- SnGeO4 (space group P21/c), biaxial ε_∥ = +3%, (001) plane: rigid-ion Morse (force field) energy relative to the unstrained structure 25.19 meV/atom, half-trace of the in-plane stress tensor (compression negative) 11.89 GPa
- Cd3HgSe4 (space group R-3m): r²SCAN density 7.641 g/cm3, mean NN distance 2.844 angstrom, lattice parameter a 4.031 angstrom, unit-cell edge length c 39.56 angstrom, avg. NN distance at the Cd site (6 neighbors) 2.843 angstrom
- K2Mn2Nb4O13 (space group C2/m): PBE+U lattice parameter a 16.85 angstrom, b-axis length 3.931 angstrom, unit-cell edge length c 9.715 angstrom, β (conventional cell) 100.4 degrees
- β-InSe (space group P63/mmc): DFT-LDA elastic modulus C33 50.51 GPa, elastic modulus C44 10.95 GPa
- Th5Sn3 (space group P63/mcm): GGA-PBEsol atomic volume 29.9 Å³ per atom [experimental value: volume = 30.53 Å³/atom (diffraction)]
- Ga4SbAs3 (space group P-43m): SCAN (remark: doubtful: the gap is so narrow that the bands may be crossed or inverted) calculated direct gap E_g,dir 0.122 eV [experimental value: GaAs0.75Sb0.25 (alloy, F-43m): band gap = 1.08 eV (film, 300 K, photoemission)]
- TaSbO5 (space group P1), P1-ordered, unlike-pair fraction 33%: WC (remark: doubtful: it includes the strain energy of another functional's geometry) energy difference ΔE with respect to the Pm ordered configuration -25.37 meV/atom
- Hf4S7Se (space group P3m1), ε_biax = -2.25% in the (0001) plane, all other strains zero: revPBE orientationally averaged effective hole mass (harmonic average) 0.322 m_e